Q: What does HSE06@PBE give for Ga3PAs2 (space group Pmm2) (+3% biaxial strain in the (100) plane, other dimensions held)?
A: The computed band gap is 1.08 eV.

Q: What does HSEsol give for monoclinic Ba2SrTi3O9 (space group Pm)?
A: The computed band gap is 3.60 eV.

Task: estimate the r2SCAN meta-GGA result for MgCrO4 (space group Cmcm).
Answer: computed band gap 2.59 eV

Q: What does HSE06 hybrid DFT give for tetragonal Zn5S3Se2 (space group I-4m2)?
A: The computed band gap is 2.95 eV.

Q: What does r2SCAN meta-GGA give for trigonal CdHgSe2 (space group P3m1) (remark: doubtful: the gap is so narrow that the bands may be crossed or inverted)?
A: The computed band gap is 0.09 eV.

Task: estimate the r2SCAN+D4 result for Ga2NSb (space group P-4m2).
Answer: computed band gap 0.00 eV

Q: What does HSE06@PBE give for a two-dimensional structure of antimony(III) telluride (remark: doubtful: the step to a band edge, which was taken from another method's bands, may not hold here)?
A: The computed band gap is 1.06 eV.

Task: estimate the RPBE result for tetragonal Pb2FeBiO6 (space group P4/mmm).
Answer: computed band gap 0.00 eV

Task: estimate the HSE06@PBE result for Sr4As2O (space group I4/mmm).
Answer: computed band gap 1.99 eV

In the lab, unstrained NiO (rocksalt (cubic), Fm-3m) shows a band gap of 4.0 eV.
Task: estimate the HSE06 hybrid DFT result for tetragonal nickel(II) oxide (space group P4_2/mmc) (+1% uniaxial strain along [100]).
Answer: computed band gap 2.29 eV

Q: What does DFT (PBEsol) give for Hf2ZrV (space group Imm2) (+1% biaxial strain in the (001) plane)?
A: The computed band gap is 0.00 eV.

Task: estimate the DFT (PBE) result for monoclinic WPtPd2Si4 (space group Pm) (on the lattice of CoPtPd2Si4).
Answer: computed band gap 0.00 eV